DFT results

- Cs₂MgCdBr₆ in Fm-3m: mBEEF volume 34 Å³ per atom
- InVO4 in Cmcm, +0.75% biaxial strain in the (100) plane: PBEsol volume 14 Å³ per atom [measured: unstrained InVO4 (Cmcm): volume 13.53 Å³/atom (diffraction)]
- Ta₂PtTi₃ in R-3m: PBEsol volume 16 Å³ per atom
- Hg₇S₅SeTe in R3m: MACE-MPA-0 (machine-learned potential) volume 23 Å³ per atom